Simulation summary

compound & symmetry & case & functional & remark & result & measured \\
\hline
NaPtAlO4 & Imma & - & r²SCAN+rVV10 & - & compression modulus 174 GPa & - \\
orthorhombic MgSiN2 & Pna2_1 & (110) surface plane & r²SCAN+rVV10 & - & γ_surf 2.34 J/m² & - \\
KC3O5N4H & P-1 & - & r2SCAN & - & V/N 12.4 A^3/atom & volume 12.18 Å³/atom (173 K, diffraction) \\
RbBS3 & P2_1/c & - & r2SCAN & - & enthalpy of formation -0.84 eV per atom & - \\
Zr3Pd4Bi4 & I-42m & - & the RPA on the bulk modulus (on r²SCAN's orbitals) & - & RPA bulk modulus 111.2 GPa & - \\
hexagonal HoPdAl & - & - & r2SCAN & - & density 8.48 g/cm3; formation energy with respect to competing phases 14 meV per atom; Fermi-level density of states 0.62 per eV per atom & - \\
Co3CuN & Pm-3m & - & r2SCAN & - & density 8.19 g/cm3; formation energy with respect to competing phases 51 meV per atom; E_coh per atom 4.52 eV per atom; Fermi-level density of states 0.34 per eV per atom & - \\
zinc-blende GeSi & - & - & r²SCAN0 & - & V/N 21.0 A^3/atom & - \\
AgHgSbSe2 & P2_1/m & (111) surface plane & r²SCAN+rVV10 & perhaps lowered by a distortion & γ_surf 0.20 J/m² & - \\
CaInF5 & C2/c & - & r2SCAN & - & enthalpy of formation -3.41 eV per atom & - \\
PrCuSn2 & Cmcm & - & r2SCAN & 4f moments left out & net magnetic moment μ 0.00 μB/atom & - \\
Sn3S4 & C2/m & - & r²SCAN+rVV10 & - & V/N 26.5 A^3/atom & - \\
Lu6Ni2Sn & Immm & - & PBEsol & - & density 10.51 g/cm3; formation energy with respect to competing phases 16 meV per atom; Fermi-level density of states 0.81 per eV per atom & - \\
Hf6CoGa2 & P-62m & (10-10) surface plane & r2SCAN & - & work function φ 4.06 eV & - \\
ilmenite NiTiO3 & R-3 & - & r2SCAN & - & net magnetic moment μ 0.00 μB/atom & saturation moment per atom 0.446 μB (in a saturating field, 1.5 K, pulsed-field magnetisation) \\
Zr2Ti3Ge4 & Pnma & - & r2SCAN & - & net magnetic moment μ 0.00 μB/atom & - \\
Th4Ge3N2 & C2/m & - & derived from the RPA on the volume (on r²SCAN's orbitals) & - & volumetric thorium density ρ_Th (RPA) 7.25 g/cm3 & - \\
SmVSb3 & Pbcm & u: 4.9, double counting: fixed, bands: r2scan, kelvin: 600 & r²SCAN+DMFT at 600 K with U = 4.9 eV and a fixed double counting & 4f levels left out & magnetic-ion character at the poorer band edge in DMFT, set to 0 if gapless or if a wide band determines the gap 0.00 % & - \\
NbRh4In3 & I4/mmm & (100) surface plane & r2SCAN & - & work function φ 4.56 eV & - \\
C4N4Te & P212121 & - & r²SCAN+rVV10 & - & compression modulus 13 GPa & - \\
NaScS2 & R-3m & (10-14) surface plane & r2SCAN & - & ionization potential (IP) 5.47 eV & - \\
ScNi2Si2 & I4/mmm & - & PBEsol+DMFT at 600 K with a fixed double counting & - & magnetic-ion character at the poorer band edge in DMFT, set to 0 if gapless or if a wide band determines the gap 0.00 % & - \\
CuZn2AlSe4 & I-42m & - & r2SCAN & - & rigidity modulus 31 GPa; tensile modulus 80 GPa & - \\
V3MoO6 & R-3 & start: HSE06 & G0W0 from HSE06 & - & G₀W₀(HSE06) fundamental gap 1.86 eV; G0W0/HSE06 lowest spin-allowed direct bandgap 1.86 eV; energy separation between spin-up and spin-down conduction band minima from one-shot GW on HSE06 0.00 eV; energy separation between spin-up and spin-down valence band maxima from one-shot GW on HSE06 0.00 eV & - \\